{"formula": "GaIn2P2As", "sg": "Imm2, No. 44", "xc": "r2SCAN+D3(BJ)", "theoretical band gap [eV]": 0.59}
{"formula": "tetragonal perovskite HfSrO3", "case": "-2.25% biaxial strain in (001), no Poisson relaxation", "xc": "GGA-PBEsol", "strain energy Es [meV/atom]": 15.95, "mean biaxial stress (tension positive) [GPa]": -8.876}
{"formula": "SnNi6GeSi", "sg": "P-6, No. 174", "xc": "GGA-PBE", "D(E) averaged from about 0.2 eV below to about 0.2 eV above EF [states/eV per atom]": 0.293}
{"formula": "L10 FeNi", "sg": "P4/mmm, No. 123", "case": "under an applied pressure of 9 GPa", "experiment": "FeNi (P4/mmm) at ambient pressure: volume = 11.49 Å³/atom (diffraction)", "xc": "GGA-PBEsol", "volume [A^3/atom]": 10.3}